First-principles data

Crystal & Symmetry & System & Method & Result & lab value \\
\hline
SiPH₆F & - & sheet & TPSS & mean electron mass 1.21 m_e & - \\
tetragonal ordered AlP₀.₆As₀.₄ & No. 119 & - & rSCAN & volume 21.4 Å³/atom & - \\
monoclinic GaInPAs & No. 8 & biaxial ε∥ = -3%, (001) plane & PET-OMat-S (machine-learned potential) & volume 24.1 Å³/atom & - \\
Bi2ScFeO6 & R3 & - & SevenNet-l3i5 (machine-learned potential) & bulk modulus 103 GPa & - \\
MgHg3S4 & Pm & - & r2SCAN & mean electron mass 0.09 m_e & - \\
monoclinic ordered HgS₀.₅Se₀.₅ & No. 8 & - & PET-OMAD-S (machine-learned potential) & lowest optical phonon at the zone centre (negative if imaginary) 15.45 cm⁻¹ & - \\
rhombohedral AlBi₃O₆ & No. 146 & biaxial ε∥ = -3%, (0001) plane & PBE0@PBE & calculated band gap 4.19 eV & - \\
GeSi4C5 & P3m1 & on the lattice of SnSi4C5 & HSE06@PBE & calculated smallest direct gap 3.876 eV & - \\
trigonal CuAl₂ & No. 164 & (0001) biaxial strain, ε∥ = +2.4%, ε⊥ = 0 & PBE & density of states within about 0.2 eV of the Fermi level 0.247 states/eV per atom; mean Fermi velocity 10.05 10⁵ m/s; mean in-plane stress, positive in tension 4.534 GPa & - \\
SrSe2 & I4/mmm & - & r2SCAN & hole mass (harmonic mean over directions) 0.724 m_e & - \\
orthorhombic ordered Sn₀.₅Ge₀.₅ & No. 24 & biaxial ε∥ = -0.8%, (001) plane & PET-OMat-S (machine-learned potential) & energy relative to the unstrained cell 0.894 meV/atom; mean in-plane stress, positive in tension -0.603 GPa & - \\
Li2CaSiO4 & I-42m & at 5 GPa & PBEsol & lattice constant a 4.981 Å; lattice constant c 6.248 Å; density 3.129 g/cm³; mean distance to the nearest neighbour 1.798 Å; shortest distance from O to its first shell of neighbours 1.640 Å; longest distance from O to its first shell of neighbours 1.640 Å & Li2CaSiO4 (I-42m) at ambient pressure: a = 5.047, c = 6.486 Å (diffraction) \\